Computed values

r2SCAN predicts that a (30-1)-oriented surface of Zn8CuCa7O16 (P2_1, No. 4) has a surface energy of 1.07 J/m2.

r2SCAN predicts that La2Th2Ge3 (I213) has an energy of formation of -0.84 eV/atom.

r²SCAN+U gives a (10-14)-oriented surface of chromium molybdate (Cr2Mo3O12) (R-3c, No. 167) (on: cation) an adsorption energy of H2O on a metal or metalloid ion of -1.52 eV, an adsorption energy of NH3 on a metal or metalloid ion of -1.75 eV and an adsorption energy of H2O on a metal or metalloid ion less that of NH3 of 0.23 eV.

r²SCAN+rVV10 gives interstitial Ag in MgIn2Te4 (I-4) (remark: in a cell of 14 atoms, may include the filling of a band) a binding energy of one added Ag atom of -1.01 eV.

r2SCAN gives ZnMgSiO4 (Pnma, No. 62) a net moment of 0.00 μB/atom.

HSE06 predicts that silicon mononitride (SiN) (Pnnm, No. 58) has a calculated least direct gap of 3.33 eV.

r2SCAN gives TaSiAs (P4/nmm, No. 129) a shear modulus of 110 GPa and a Young's modulus of 271 GPa.

When V2Lu2O7 (Fd-3m) is measured, the saturation moment per atom is 0.169 μB (pyrochlore, 4.2 K). HSE06 gives pyrochlore V2Lu2O7 a net moment of 0.18 μB/atom.

As measured, MoF3 (Pm-3m) has a volume of 14.81 Å³/atom (diffraction). r²SCAN+U+rVV10 gives molybdenum trifluoride (MoF3) (Pm-3m, No. 221) a volume of 17.2 Å³/atom.

r²SCAN+rVV10 gives a (110)-oriented surface of In2Tl2SiS6 (I4/mcm, No. 140) a surface energy of 0.27 J/m2.

RPA on RPBE's orbitals, for r²SCAN's lowest face predicts that MgPtIn (F-43m) has a surface energy by the RPA of 0.95 J/m².

r2SCAN gives Ta2WC3 (Immm) a shear modulus of 213 GPa and a Young's modulus of 532 GPa.

r2SCAN gives Zn3Sr2O5 (Immm, No. 71) a shear modulus of 58 GPa and a Young's modulus of 150 GPa.

r2SCAN predicts that Ni3Pb2Si (P63/mmc) has a net moment of 0.00 μB/atom.

PBEsol predicts that FeLuC2 (Amm2, No. 38) has an energy of formation of -0.33 eV/atom.

r²SCAN+U+rVV10 gives copper metavanadate (CuV2O6) (Pbcn, No. 60) a bulk modulus of 162 GPa.

r2SCAN gives Sr10GaGe5 (I422) a largest atomic moment of 0.42 μB, a magnetisation of 0.02 T, a size of the spin polarisation at Fermi level of 70 % and a lead of parallel spins over the best other order of 15.6 meV per magnetic atom.

r2SCAN gives Ho2ZrOs2Si3 (Cmcm) a shear modulus of 78 GPa and a Young's modulus of 197 GPa.

r²SCAN+rVV10 gives C6H12P6O2N8Cl6 (P-1) an energy of formation of -0.50 eV/atom.

PBEsol gives GaKSi2Te6 (I4/mcm, No. 140) a shear modulus of 7 GPa and a Young's modulus of 18 GPa.

the study of doping limits (r²SCAN+rVV10, against HSE06's band edges) predicts that ordered BSe0.5S0.5 (Cm, No. 8) has a p-type doping limit above the valence-band top of -1.57 eV and a n-type doping limit below the conduction-band bottom of 0.22 eV.

Measurements on CdGeO3 (C2/c) find a volume of 12.98 Å³/atom (diffraction). a learned potential, on a structure that the potential relaxed and DFT didn't predicts that CdGeO3 (Pnma) has a volume by a learned potential, on a structure that it relaxed and DFT didn't of 10.05 Å³ per atom, a formation energy by a learned potential, on a structure that it relaxed and DFT didn't of -1.696 eV per atom and an energy above rivals by a learned potential, on a structure that it relaxed and DFT didn't of 77 meV per atom.

r²SCAN+rVV10 predicts that Sc6AuNaI12 (R-3, No. 148) has a density of 5.03 g/cm³, an energy above competing phases of -1 meV/atom and a cohesive energy of 3.70 eV/atom.

the study of a defect (r²SCAN+rVV10, against HSE06's band edges, with one trapped carrier's self-interaction removed) gives a Zr-on-Pa substitution in PaOI3 (Pnma, No. 62) a defect's formation energy in mid-gap, under the growth that favours it of 0.79 eV.